Simulation summary

zinc-blende magnesium monosulfide / GW (G0W0@PBE) / computed smallest direct gap: 5.127 eV
Fe₄GaS₈ in F4̄3m / DFT-r2SCAN (remark: not the ground state; doubtful: it includes the strain energy of another functional's geometry) / energy of formation: -0.47 eV per atom
Ga4B2N3P3 in P3m1, at 1.5 GPa / rev-vdW-DF2 / computed band gap: 0.00 eV
Si₃CGe₂ in Imm2, biaxially strained by +4.5% in the (001) plane, cell otherwise fixed / rSCAN / density of states within about 0.2 eV of the Fermi level: 0.061 states/eV per atom
CdBiO₂Cl in Cmcm / DFT (LDA) / lowest optical phonon at the zone centre (negative if imaginary): -38.87 cm⁻¹
In2BAs3 in P3m1, +1% uniaxial strain along [0001] / DFT-PBEsol / mean transverse strain: -0.292 %
Li₂SrSnS₄ in I4̄2m, pressure: 1 GPa / DFT-r2SCAN / mean electron mass: 0.69 electron masses
Ti₂TaCu₃ in P3m1, pressure: 15 GPa / rSCAN / computed band gap: 0.00 eV
ScSbSeTe₂, free-standing 2D crystal, +4% equibiaxial in-plane strain / DFT-PBEsol / mean electron mass: 0.25 electron masses
CaTiMoO6 in P312 / MACE-MPA-0 (machine-learned potential) / volume: 13.1 Å³ per atom
Ta₂NbVC₃ in R3m, pressure: 15 GPa / MACE-MPA-0 (machine-learned potential) / volume: 11.2 Å³ per atom
LiAg₂Ge in Fm3̄m / DFT-r2SCAN / volume: 16.1 Å³ per atom [lab value: volume = 15.82 Å³/atom (diffraction)]
IrO2 in P42/mnm, -1% uniaxial strain along [001] / SCAN / computed band gap: 0.00 eV [lab value: unstrained IrO2 (rutile, P42/mnm): band gap = 0 eV (metallic, no gap)]
NaAuB2Te4 in I422 / DFT-PBE / energy of formation: 0.11 eV per atom
TiSi₂O₆ in C222 / DFT-PBEsol / hole mass (harmonic mean over directions): 2.113 m_e
FePtNi2 in Pmma / revPBE / energy of formation: -0.18 eV per atom
ordered Ge₀.₅Si₀.₅O₂ in Cmmm, ε_biax = +1% in the (001) plane / DFT (LDA) / computed smallest direct gap: 2.784 eV
KLiMoCl₆ in F4̄3m / WC / density of states within about 0.2 eV of the Fermi level: 0.495 states/eV per atom / spin polarisation near the Fermi level: 100 % / largest spin moment on one atom: 1.277 μB
TiVSi₂ in Immm / DFT-PBEsol / density of states within about 0.2 eV of the Fermi level: 0.636 states/eV per atom / mean Fermi velocity: 4.106 10⁵ m/s
Al₃P₂Sb in P3m1 / DFT-r2SCAN / energy of formation: -0.50 eV per atom
trigonal Se in P3221, -2.25% uniaxial strain along [11-20] / r2SCAN+D3(BJ) (remark: doubtful) / lattice constant a: 4.326 Å [lab value: unstrained Se (gray hexagonal, P3121): a = 4.366, c = 4.954 Å]
pyrochlore Y2Ge2O7 in Fd-3m, +1.2% uniaxial strain along [111] / DFT-PBE / volume: 11.5 Å³ per atom [lab value: unstrained Y2Ge2O7 (P41212): volume = 13.02 Å³/atom (diffraction)]
ordered PbHf₀.₅Ti₀.₅O₃ in P4/mmm / DFT-PBE (remark: doubtful: it includes the strain energy of another functional's geometry) / energy of formation: -2.42 eV per atom
cadmium(II) telluride in P6₃mc / DFT-PBEsol / computed band gap: 0.65 eV [lab value: CdTe (F-43m): band gap = 1.45 eV (298 K)]